crystal & space group & functional & volume [Å³ per atom] & experimental value \\
\hline
ordered Ge0.5Si0.5O2 & #141 & PBE & 10 & - \\
AuCuSn2 & Pnnm & PBE & 22 & - \\
modderite (cobalt monoarsenide) & - & PBE & 13 & volume 13.52 Å³/atom (diffraction) \\
ordered Al0.375Ga0.625As & #8 & PBE & 24 & - \\
Co2Si-type dinickel germanide & - & PBE & 12 & - \\
ilmenite-type magnesium titanium trioxide & - & PET-OMat-S (machine-learned potential) & 11 & volume 10.25 Å³/atom (diffraction) \\
ordered Hf0.5Zr0.5Se2 & #12 & PET-OMAD-S+D3(BJ) (machine-learned potential) & 23 & - \\
MoRuN2 & Pnnm & PBE & 10 & - \\
InGaAl4N6 & #8 & MACE-MPA-0 (machine-learned potential) & 12 & - \\
LaBC & #107 & PBEsol & 18 & - \\
BaTaO3 & #166 & SevenNet-l3i5 (machine-learned potential) & 14 & - \\
TiGe2SiO8 & #59 & r2SCAN & 9 & - \\